Calculated properties

| compound | space group | system | expt. | method | result |
|---|---|---|---|---|---|
| C28H16N2 | C2/c, no. 15 | external pressure of 6 GPa | - | HSE06+D3(BJ) | calculated bandgap 1.89 eV |
| PbTe | P6_3/mmc, no. 194 | - | PbTe (Fm-3m): volume 29.18 Å³/atom (diffraction) | r2SCAN | cell volume per atom 43.1 Å3/atom |
| AuInS2 | Pna21 | - | - | HSE06 | calculated bandgap 2.68 eV |
| alpha-Si3N4 | - | strained +3.6% in shear between [0001] and [11-20] | - | PBEsol | strain energy 5.265 meV per atom; stress in shear 4.450 GPa |